Computed values

r2SCAN gives La3NbO7 (Cmcm) a net spin moment of 0.00 μB per atom.
r2SCAN+U gives FeO (P42/m) a theoretical density of 5.23 g/cc. Experimentally, FeO (cubic, Fm-3m) has a density of 5700 kg/m³, or 5.7 g/cm³ (298 K).
r2SCAN+rVV10 gives Fr₂BeOs(CN)₆ (Fm3̄m) a theoretical density of 5.04 g/cc and an energy relative to competing phases of 8 meV/atom.
HSE06 predicts that LiAlO₂ (lithium metaaluminate) (P4₁2₁2) has an atomic volume of 10.4 Å³ per atom. In the lab, it shows a volume of 10.43 Å³/atom (345 K, diffraction).
PET-OMat, quasi-harmonic to first order (on a structure that the potential relaxed and DFT didn't) predicts that CsUSbO₆ (Imma) has a direction-averaged linear CTE at 300 K (MLIP) of 5.5 ppm/K, a MLIP-predicted mean CLTE, 300 K to 1000 K of 6.8 ppm/K, an average Grüneisen parameter at 300 K from a machine-learning potential of 0.74, an a-axis CTE at 300 K (MLIP) of 10.1 ppm/K, a linear thermal expansion coefficient along the b axis at 300 K from a machine-learned potential of -0.6 ppm/K and an αc (300 K, MLIP) of 7.1 ppm/K.
the Bethe-Salpeter equation (on r2SCAN's bands, from HSE06's gap) predicts that Sr2InTaO6 (P21/c) (gap: HSE06) has a first optically allowed excitonic transition energy (using the HSE06 bandgap) of 5.15 eV.
PBE gives Ge₅B₂O₁₃ (C2) an atomic volume of 28.9 Å³ per atom.
derived from r2SCAN and from the RPA on formation and cohesion (on PBE's orbitals) gives alpha-sodium azide a shift in formation energy E_f due to the RPA correction of 0.17 eV/atom.
r2SCAN+rVV10 gives Na2Cu4S3 (P-31m) a formation energy from the elements of -0.50 eV/atom.
r2SCAN predicts that Li3La3TlIn2 (P-62m) has a theoretical density of 5.80 g/cc, an energy relative to competing phases of 34 meV/atom, an atomisation energy per atom of 3.03 eV/atom and a density of states at the Fermi energy of 1.04 per eV per atom.
r2SCAN predicts that β-AgVO3 (Cm) has a net spin moment of 0.00 μB per atom.
PBE predicts that Na3NiMn2O6 (C2) has a theoretical density of 4.40 g/cc and an atomisation energy per atom of 4.42 eV/atom.
r2SCAN+U+rVV10 predicts that CoI₂ (cobalt diiodide) (Pnnm) has a theoretical density of 5.69 g/cc and an energy relative to competing phases of 67 meV/atom. As measured, CoI2 (α, P-3m1) has a density of 5.68 g/cm³.
HSE06 gives LiSbS₂ (R3̄m) a theoretical band gap Eg of 1.44 eV.
r2SCAN+rVV10 gives AgBiSe₂ (silver bismuth diselenide) (P3̄m1) a bulk elastic modulus of 65 GPa.
r2SCAN predicts that NaCl (table salt) (Pm3̄m) has a theoretical density of 1.80 g/cc and an atomisation energy per atom of 2.91 eV/atom. When NaCl (phase not stated) is measured, the cohesive energy is 3.34 eV per atom (enthalpy of atomisation). When NaCl (rock salt, Fm-3m) is measured, the density is 2.165 g/cm³.